Simulation summary

[r²SCAN] TiZrCr (Imma): cell volume per atom = 16.9 Å³/atom
[PBEsol] TiMo2Si3Ge3 (C2), -1.2% uniaxial strain along [010]: near-Fermi-level density of states (DOS, window half-width ≈ 0.2 eV) = 0.403 states/eV per atom, E_strain = 2.113 meV atom⁻¹, uniaxial tensile stress (negative in compression) = -4.074 GPa
[PET-MAD-S 1.6 (machine-learned potential)] ordered InSbSe1.5Te1.5 (Imm2, #44) (remark: without LO-TO splitting): ω_max(Γ) = 145 cm^-1
[r²SCAN] intermetallic Zr2IrCo (R-3m, #166): magnetization M = 0.00 μ_B/atom
[G0W0+BSE] rutile MgF2 (P4_2/mnm, #136), +3% biaxial (110) strain at constant perpendicular cell length: binding energy E_b of the lowest-energy direct exciton = 1.661 eV, E_opt (first bright exciton) = 9.611 eV, n(589 nm) with excitonic effects = 1.379 [measured: unstrained MgF2 (P42/mnm): refractive index = 1.38 (approximate)]
[PBEsol] SrPbHf2O6 (strontium lead hafnium oxide) (P4/mmm, #123) (remark: doubtful): m_e* = 0.46 m_e
[r²SCAN] Pu2C3-type Y2C3, under uniaxial strain of +0.8% in the [001] direction: mass density = 5.047 g cm⁻³, mean distance to the closest neighbouring atom = 1.801 Å, shortest C nearest-neighbour distance = 1.331 Å, distance from C to its farthest first-shell neighbor = 1.335 Å, avg. transverse strain ε_T = -0.150 % [measured: Y2C3 (Pu2C3 type, I-43d): density = 5.09 g/cm³ (X-ray density; prepared at 70 kbar, 1300 C, X-ray diffraction)]
[r²SCAN] Co3Pt4Cu (P4/mmm): near-Fermi-level density of states (DOS, window half-width ≈ 0.2 eV) = 0.693 states/eV per atom, degree of spin polarisation around E_F = -55.27 %, Hill-averaged shear modulus G_H = 89.96 GPa, polycrystalline Young's modulus (Hill) = 238.3 GPa, C11 = 436.1 GPa, C12 = 94.28 GPa
[r²SCAN+SOC] Ta4InC2As (P-6m2, #187): cell volume per atom = 14.9 Å³/atom
[PET-MAD-S 1.6 (machine-learned potential)] ZnGa2S2TeSe (P1, #1), under uniaxial strain of +0.8% in the [001] direction: cell volume per atom = 24.3 Å³/atom
[rev-vdW-DF2] Pb2GeBr6 (R-3m, #166): E_f = -1.05 eV/atom
[rVV10] C20H20F6O4PS12 (P-1), at 0.5 GPa (remark: without LO-TO splitting): ω_max(Γ) = 3091 cm^-1
[PBEsol] FeCoSi (P63/mmc): magnetization M = 0.72 μ_B/atom
[PBEsol] SnPd3Te2Se6 (P1): near-Fermi-level density of states (DOS, window half-width ≈ 0.4 eV) = 0.403 states/eV per atom
[PBEsol] Na6CrS4 (sodium chromium sulfide) (P6_3mc, #186), ISPIN = 1: near-Fermi-level density of states (DOS, window half-width ≈ 0.4 eV) = 0.834 states/eV per atom, energy relative to the FM-initialized state = 1539 meV per Cr atom
[r²SCAN] intermetallic Mn2Fe5Co (P4mm, #99): near-Fermi-level density of states (DOS, window half-width ≈ 0.2 eV) = 0.748 states/eV per atom, degree of spin polarisation around E_F = -48.87 %, largest local magnetic moment (spin contribution) = 3.163 Bohr magnetons
[r²SCAN] Zr2Ti3Ge4 (zirconium titanium germanide) (P2_1/c, #14), biaxially strained by +0.8% in the (001) plane: lattice parameter a = 7.005 Å, b = 6.990 Å, cell parameter along the c axis = 6.761 Å, mass density = 6.586 g cm⁻³, mean distance to the closest neighbouring atom = 2.610 Å, shortest Ge nearest-neighbour distance = 2.554 Å
[MACE-MPA-0 (machine-learned potential)] intermetallic CoPt6In (P4/mmm, #123) (remark: not the ground state): cell volume per atom = 15.6 Å³/atom
[PBEsol+D3(BJ)] CClN (Pmmn, #59), at 4.5 GPa: cell volume per atom = 14.7 Å³/atom [measured: CClN (Pmmn) at ambient pressure: volume = 21.63 Å³/atom (diffraction)]
[PBEsol] Hf5TiC4N2 (C2/m): near-Fermi-level density of states (DOS, window half-width ≈ 0.4 eV) = 0.178 states/eV per atom
[r²SCAN] CdGa4Sb4Se (R3m), -0.8% biaxial strain in the (0001) plane: E_strain = 1.522 meV atom⁻¹, mean in-plane stress σ_∥ (positive = tensile) = -0.966 GPa
[rVV10] C14H8N2Se3 (Pca2_1, #29), at 4 GPa: m_e* = 2.17 m_e
[PBEsol] CdSiBr6 (R-3, #148): C13 = 20.77 GPa, C33 = 63.96 GPa, C44 = 15.46 GPa, ν (Hill average) = 0.279, longitudinal sound speed in the polycrystalline material = 3.084 km/s, transverse wave speed c_T in a polycrystalline solid = 1.708 km/s
[PBEsol] W3Nb3Pt2 (Pmm2): cell volume per atom = 16.1 Å³/atom
[r²SCAN+D3(BJ)] C20H17ClN2O4 (P1, #1), at 3 GPa (remark: doubtful): harmonic average of the effective mass of holes over crystal directions = 2.458 m_e
[rev-vdW-DF2] BaIrSiO6 (P312), +6.75% shear strain between [0001] and [11-20]: near-Fermi-level density of states (DOS, window half-width ≈ 0.2 eV) = 0.650 states/eV per atom, degree of spin polarisation around E_F = 27.39 %, largest local magnetic moment (spin contribution) = 0.774 Bohr magnetons
[r²SCAN] LiScHfCoCu2Al3 (Pm, #6): cell volume per atom = 15.2 Å³/atom
[r²SCAN] intermetallic Co2Ru2NiAg (Amm2, #38): magnetization M = 0.89 μ_B/atom
[PBEsol] In3PAs2 (P-3m1, #164) (remark: without LO-TO splitting): ω_max(Γ) = 208 cm^-1
[MACE-MPA-0 (machine-learned potential)] intermetallic RhCo3Ag3Pt (P-4m2, #115): bulk modulus B_0 = 145 GPa
[PBEsol] PtPdNi5 (Imm2): mass density = 11.95 g cm⁻³, mean distance to the closest neighbouring atom = 2.443 Å, lattice parameter a = 2.600 Å, b = 3.472 Å, cell parameter along the c axis = 18.31 Å, average of the 12 shortest interatomic distances from the Pt site = 2.654 Å
[PET-OMat-S+D3(BJ) (machine-learned potential)] Ga3Al3As2Sb4 (P3m1, #156): C44 = 24.17 GPa, ν (Hill average) = 0.274, hardness (Vickers, empirical estimate) = 4.455 GPa, longitudinal sound speed in the polycrystalline material = 4.469 km/s, transverse wave speed c_T in a polycrystalline solid = 2.494 km/s, elastic Debye temperature θ_D = 275.4 K